{"compound": "Bi2RuTiO6", "space_group": "R-3", "method": "DFT (PBE)", "electron effective mass m* [mₑ]": 0.27}
{"compound": "tetragonal SrTiO3", "space_group": "I4/mcm", "system": "-2% biaxial strain in the (001) plane", "method": "AM05+U", "electron effective mass m* [mₑ]": 0.71, "measured": "unstrained SrTiO3 (I4/mcm): electron mass = 1.5 m_e (single crystal, quantum oscillations)"}
{"compound": "InSc3N4", "space_group": "#12", "method": "DFT (PBE)", "electron effective mass m* [mₑ]": 0.47}
{"compound": "CSi3O8", "space_group": "P3", "method": "r2SCAN meta-GGA", "electron effective mass m* [mₑ]": 0.57}
{"compound": "AlNbO4 (aluminium niobate)", "space_group": "#115", "method": "DFT (PBE)", "remark": "doubtful", "electron effective mass m* [mₑ]": 0.69}
{"compound": "tetragonal AIS", "system": "-2% isotropic strain within the (110) plane", "method": "r2SCAN meta-GGA", "electron effective mass m* [mₑ]": 0.13}
{"compound": "LaScAl2O6", "space_group": "P4/mmm", "method": "r2SCAN+D3(BJ)-ATM", "electron effective mass m* [mₑ]": 0.83}
{"compound": "MgCd3S4", "space_group": "#38", "method": "WC", "electron effective mass m* [mₑ]": 0.15}
{"compound": "LiBiWO6", "space_group": "#74", "method": "DFT (PBEsol)", "electron effective mass m* [mₑ]": 0.82}
{"compound": "YLuAl6O12", "space_group": "#1", "method": "r2SCAN meta-GGA", "electron effective mass m* [mₑ]": 0.43}
{"compound": "perovskite potassium trifluorozincate", "system": "uniaxial strain ∥ [001]: -2%", "method": "DFT (PBE)", "electron effective mass m* [mₑ]": 0.45}
{"compound": "beta-lutetium disilicate", "system": "+1% isotropic strain within the (001) plane", "method": "optB88-vdW", "electron effective mass m* [mₑ]": 0.48}
{"compound": "Mg2Cd3Zn3O8", "space_group": "#156", "system": "+2.4% isotropic strain within the (11-20) plane", "method": "DFT (PBEsol)", "remark": "doubtful: the gap is so narrow that the bands may be inverted", "electron effective mass m* [mₑ]": 0.11}
{"compound": "Bi2VSbO8", "space_group": "I-4", "method": "DFT (PBE)", "remark": "doubtful", "electron effective mass m* [mₑ]": 1.16}
{"compound": "W3MoS8", "space_group": "#44", "system": "(010) plane strained biaxially by +2%, remaining dimensions unchanged", "method": "PBE+D3(BJ)", "electron effective mass m* [mₑ]": 0.54}
{"compound": "Ga3AlN4", "space_group": "#156", "system": "(0001) plane strained biaxially by +1%, remaining dimensions unchanged", "method": "GLLB-SC", "electron effective mass m* [mₑ]": 0.23}
{"compound": "GeZrSi2O8", "space_group": "#119", "method": "DFT (PBE)", "electron effective mass m* [mₑ]": 0.37}
{"compound": "SnO (stannous oxide)", "system": "two-dimensional (2D) nanosheet, in-plane uniaxial ε = +2%, ⊥ shortest lattice translation", "method": "rSCAN", "remark": "doubtful: it relaxed to a cell whose proportions differ from the given one's by over 8%", "electron effective mass m* [mₑ]": 0.53}
{"compound": "LaScO3 (lanthanum scandium oxide)", "space_group": "#156", "method": "DFT (PBE)", "electron effective mass m* [mₑ]": 1.04}
{"compound": "Ga5P2As3", "space_group": "#160", "system": "-3% isotropic strain within the (0001) plane", "method": "DFT (PBEsol)", "electron effective mass m* [mₑ]": 0.17}
{"compound": "TaNbO5", "space_group": "#26", "system": "+3% isotropic strain within the (010) plane", "method": "DFT (PBE)", "electron effective mass m* [mₑ]": 1.02}
{"compound": "ZrMo2O8 (zirconium(IV) molybdate)", "system": "two-dimensional (2D) nanosheet, +2% in-plane biaxial strain", "method": "DFT (PBE)", "electron effective mass m* [mₑ]": 0.65}
{"compound": "HfSi2O6", "space_group": "#21", "method": "DFT (PBE)", "electron effective mass m* [mₑ]": 0.57}
{"compound": "double perovskite strontium magnesium tungstate", "space_group": "#87", "method": "r2SCAN meta-GGA", "electron effective mass m* [mₑ]": 1.22}